First-principles data

Q: What does HSE06 hybrid DFT give for the (110) surface of zinc-blende ZnSe in F-43m (8.1 Å film)?
A: The theoretical direct band gap is 2.874 eV.
Experiment gives bulk ZnSe (zincblende, F-43m) a band gap of 2.82 eV (0 K).

Q: What does DFT-LDA give for a sheet of SnZnS2 in R3m (1 layer)?
A: The theoretical direct band gap is 1.776 eV.

Task: estimate the HSE06 hybrid DFT result for the (100) surface of ZrTiO4 in I-4m2 (7.8 Å film).
Answer: theoretical direct band gap 4.762 eV
Experiment gives bulk ZrTiO4 (alloy, Pbcn) a band gap of 3.65 eV (diffuse reflectance at room temperature).

Q: What does HSE06@PBE give for a slab cut parallel to the (001) plane of magnesium sulphide (~10 Å thick)?
A: The theoretical direct band gap is 4.375 eV.